compound & symmetry & case & method & remark & result & measured \\
\hline
rhombohedral LaCoO$_{3}$ & - & yttrium substitutional on lanthanum (YLa), 1 in 8 & DD-RSH-CAM & - & computed largest gap near E$_{F}$ 4.178 eV; computed HOMO-LUMO gap 4.178 eV & undoped LaCoO3 (rhombohedral distorted perovskite, R-3c): band gap 0.6 eV \\
CdI2 & - & neutral Cd vacancy in a sheet, 36-atom cell & HSE06 hybrid DFT & - & computed largest gap near E$_{F}$ 3.155 eV; total spin magnetic moment of the cell 2 μB; maximum site-projected spin moment 0.187 μB & - \\
MgZnO2 & I-42d & Ga substituting for Zn, under +0.75% of biaxial strain in the (001) plane, 1 in 8 & HSE06 hybrid DFT & - & computed largest gap near E$_{F}$ 3.332 eV; computed HOMO-LUMO gap 0.000 eV & Mg0.5Zn0.5O (alloy): band gap 4.5 eV (film, metastable solid solution) \\
In$_{2}$GaN$_{3}$ & C222$_{1}$ & neutral gallium vacancy (VGa), 24-atom cell & sX-LDA & - & computed largest gap near E$_{F}$ 0.247 eV; computed HOMO-LUMO gap 0.247 eV; total spin magnetic moment of the cell 3 μB; maximum site-projected spin moment 0.736 μB & - \\
In$_{7}$Te$_{10}$ & R32 & iron substitutional on indium (FeIn) (site 1 of 3), 1 in 14 & PBE0 & doubtful & computed largest gap near E$_{F}$ 1.259 eV & - \\
CsKO & C2/m & - & PBE0 & - & computed largest gap near E$_{F}$ 2.390 eV; computed HOMO-LUMO gap 2.390 eV & - \\
c-Zr$_{3}$N$_{4}$ & - & rhodium substitutional on zirconium (RhZr), 1 in 12 & DFT-LDA & - & computed largest gap near E$_{F}$ 0.454 eV; computed HOMO-LUMO gap 0.000 eV & undoped Zr3N4 (cubic Th3P4 type, I-43d): band gap 1.6 eV (direct; spectroscopy combined with theory, soft X-ray spectroscopy) \\
monoclinic Cd5SSeTe3 & Cm & neutral S-on-Te antisite defect (site 1 of 3), 30-atom cell & HSE06 hybrid DFT & - & computed largest gap near E$_{F}$ 1.008 eV; computed HOMO-LUMO gap 1.008 eV & - \\
LiAcSbH & P3m1 & neutral lithium self-interstitial (Li$_{i}$), 32-atom cell & HSE06 hybrid DFT & - & computed largest gap near E$_{F}$ 1.731 eV; computed HOMO-LUMO gap 0.000 eV & - \\
CsGeO$_{6}$I & P312 & neutral oxygen vacancy (VO), 27-atom cell & DFT-LDA & - & computed largest gap near E$_{F}$ 2.221 eV; computed HOMO-LUMO gap 2.221 eV & - \\
tetragonal SrHfO$_{3}$ & - & - & DFT (PBEsol) & - & computed largest gap near E$_{F}$ 4.073 eV; computed HOMO-LUMO gap 4.073 eV & SrHfO3 (cubic perovskite, Pm-3m): band gap 6.1 eV \\
scheelite-type YVO4 & I41/a & Ge substituting for V, 25% Ge & HSE06 hybrid DFT & - & computed largest gap near E$_{F}$ 3.879 eV; computed HOMO-LUMO gap 0.000 eV; total spin magnetic moment of the cell 1 μB; maximum site-projected spin moment 0.184 μB & undoped YVO4 (I41/amd): optical gap 4.0 eV (approximate absorption edge) \\
Bi$_{2}$CuO$_{4}$ & P4/ncc & lead substitutional on bismuth (PbBi), 1 in 8 & HSE06 hybrid DFT & not the ground state; doubtful: the cell isn't fully relaxed & computed largest gap near E$_{F}$ 1.609 eV; computed HOMO-LUMO gap 0.000 eV; total spin magnetic moment of the cell 3 μB; maximum site-projected spin moment 0.700 μB & Bi2CuO4 (P4/ncc): band gap 1.8 eV (p-type) \\
La$_{2}$OS$_{2}$ & Ibam & - & HSE06 hybrid DFT & - & computed largest gap near E$_{F}$ 1.926 eV; computed HOMO-LUMO gap 1.926 eV & - \\
Cs$_{2}$TiF$_{4}$Cl$_{2}$ & C2/m & bromine substitutional on chlorine (BrCl), 1 in 8 & evGW0@r²SCAN & - & computed largest gap near E$_{F}$ 7.809 eV; computed HOMO-LUMO gap 7.809 eV & - \\
Lu2Si2O7 & C2/m & - & r²SCAN0+SOC & - & computed largest gap near E$_{F}$ 7.563 eV; computed HOMO-LUMO gap 7.563 eV & optical gap 7.15 eV (10 K, exciton peak in synchrotron VUV luminescence excitation) \\